- hexagonal TaNi6Zn [P-6m2, no. 187]: DFT-r2SCAN volume 11.5 Å³/atom
- tetragonal TaCuAl [I4mm, no. 107]: MS1 volume 14.5 Å³/atom
- hexagonal KAuTe [P6_3/mmc, no. 194]: PET-MAD-S 1.6 (machine-learned potential) volume 31.3 Å³/atom; vs experiment: volume 30.36 Å³/atom (diffraction)
- orthorhombic copper(I) dicyanamide (CuC2N3) [Cmcm, no. 63]: HSE06+D3 volume 14.5 Å³/atom
- tetragonal B2CSe [I-42d, no. 122]: DFT-PBEsol volume 9.7 Å³/atom
- hexagonal CSi3 [P-6m2, no. 187], +0.75% biaxial strain in the (0001) plane: DFT-r2SCAN volume 15.0 Å³/atom
- cubic PdIn2 [Fm-3m, no. 225]: DFT-PBEsol volume 21.4 Å³/atom
- Hf3Ru2Cu [P4/mmm]: DFT-PBEsol volume 16.5 Å³/atom
- trigonal Th2NAsO [P3m1, no. 156]: DFT-r2SCAN volume 19.9 Å³/atom
- Cu3N [Pm-3m]: DFT-PBEsol volume 13.6 Å³/atom; vs experiment: volume 13.87 Å³/atom (diffraction)
- Au2AgZn [P4/mmm]: PET-MAD-S 1.6 (machine-learned potential) volume 16.7 Å³/atom
- HfSiO4 [I41/amd]: DFT-HSE06 volume 10.8 Å³/atom; vs experiment: volume 10.73 Å³/atom (diffraction)
- KCdSbBrCl5 [P1]: PET-MAD-S 1.6+D3(BJ) (machine-learned potential) volume 30.5 Å³/atom
- rhombohedral Ti3W2 [R-3m, no. 166]: DFT (LDA) volume 15.5 Å³/atom
- AgInSSe [Cc]: DFT-PBEsol volume 25.5 Å³/atom
- triclinic CdHg2S3 [P1, no. 1]: rVV10 volume 23.9 Å³/atom